Calculated properties

| crystal | symmetry | case | theory | remark | mean atomic volume [Å³ per atom] | expt. |
|---|---|---|---|---|---|---|
| chalcopyrite GaInP2 | - | -3% biaxial strain parallel to (001) | DFT (PBEsol) | - | 21.9 | - |
| trigonal Pb2GeSe3 | #164 | -0.5% biaxial strain parallel to (10-10) | DFT (PBE) | - | 27.5 | - |
| orthorhombic germanium monoxide | #62 | - | optB88-vdW | - | 16.8 | - |
| CsEuGa4H4 | P2/m | - | DFT (PBEsol) | - | 17.0 | - |
| rhombohedral Al3GaO6 | #148 | uniaxial strain ε = +1.5% along [0001] | CHGNet 0.3.0 (machine-learned potential) | - | 9.8 | - |
| rhombohedral IrRuSi4 | #166 | - | revPBE | doubtful: it relaxed to a cell whose proportions differ from the given one's by over 8% | 15.6 | - |
| rhombohedral NbTaLi2S6 | #146 | - | DFT (PBE) | - | 19.5 | - |
| cubic cesium monoantimonide | #216 | - | DFT-LDA | - | 73.9 | CsSb (P212121): volume = 46.16 Å³/atom (diffraction) |
| rock-salt hafnium nitride | - | - | vdW-DF-cx | - | 11.5 | volume = 11.53 Å³/atom (diffraction) |
| tetragonal V5B2Si | #140 | +1% biaxial strain parallel to (001) | AM05 | - | 11.1 | unstrained V5B2Si (I4/mcm): volume = 11.38 Å³/atom (diffraction) |
| Cr2In | I4/mmm | - | LAK | - | 15.0 | - |
| orthorhombic tridymite (silica) | #20 | uniaxial strain ε = +2% along [001] | DFT (PBE) | - | 16.1 | unstrained SiO2 (C2221): volume = 15.08 Å³/atom (diffraction) |
| orthorhombic TaTi2ZrSi8 | #25 | - | rSCAN | - | 15.0 | - |
| cubic Cd2AgAu | #225 | - | DFT-LDA | - | 17.5 | volume = 18.35 Å³/atom (diffraction) |
| alpha-beryllium chloride | - | - | CHGNet 0.3.0+D3(BJ) (machine-learned potential) | - | 21.1 | volume = 22.58 Å³/atom (diffraction) |
| PbGeSi | P3m1 | - | DFT (PBEsol) | - | 27.0 | - |
| wurtzite GaSb | P63mc | - | PBE+D3(BJ) | - | 28.8 | - |
| tetragonal Pb3S2Te | #139 | uniaxial strain ε = -1.5% along [001] | r2SCAN+rVV10 | - | 28.7 | - |
| tetragonal niobium pentoxide | #139 | - | DFT (PBEsol) | - | 18.7 | Nb2O5 (C2/c): volume = 11.91 Å³/atom (diffraction) |
| monoclinic AlInSb2 | #8 | -1.5% biaxial strain parallel to (010) | DFT (PBEsol) | - | 31.2 | - |
| Zn6SeTe5 | P3m1 | +1% uniaxial strain along [1-100] | vdW-DF-cx | - | 27.5 | - |
| trigonal copper indium oxide | #156 | uniaxial strain ε = +3% along [0001] | PET-OMAD-S (machine-learned potential) | - | 13.8 | unstrained CuInO2 (R-3m): volume = 13.60 Å³/atom (diffraction) |
| δ′-dititanium nitride | - | +3% biaxial strain parallel to (001) | PET-OMAD-S (machine-learned potential) | - | 12.7 | unstrained Ti2N (I41/amd): volume = 12.58 Å³/atom (diffraction) |
| PdPtAsI | P3m1 | - | DFT (PBE) | - | 21.6 | - |